Computed values

1. Ge₂ZnO₂Cl₂ [C2/m, #12]: DFT (r2SCAN) (remark: doubtful: it includes the strain energy of another functional's geometry) formation energy -1.2 eV/atom
2. GaNiZr₄ [P4/mcc, #124], P = 12 GPa: hybrid DFT (HSE06) theoretical band gap 0.0 eV
3. C₁₆H₈F₆O₆S₂ [P1̄, #2], P = 6 GPa: RS-DDH theoretical smallest direct gap 3.572 eV
4. C2N2 [Pbca], -1% biaxial strain in the (001) plane: evGW@r2SCAN theoretical band gap 9.9 eV
5. CaSrSTe [R3m]: DFT (PBEsol) lowest optical phonon at the zone centre (negative if imaginary) 105.5 cm⁻¹, mean electronic relative permittivity 5.991, long-wavelength refractive index (mean over directions) 2.448, birefringence (extraordinary less ordinary index) -0.035
6. PbF₄ [I4̄3m, #217]: HSE06+D3 density 6.497 g/cm³ [expt.: PbF4 (I4/mmm): density = 6.7 g/cm³]
7. stannite-type ZnCu₂GeSe₄, +1% (100) biaxial strain: OFR2 volume 22 Å³/atom [expt.: unstrained ZnCu2GeSe4 (I-42m): volume = 21.73 Å³/atom (diffraction)]
8. Zn6S5Te [C2]: DFT (r2SCAN) hole mass (harmonic mean over directions) 0.398 m_e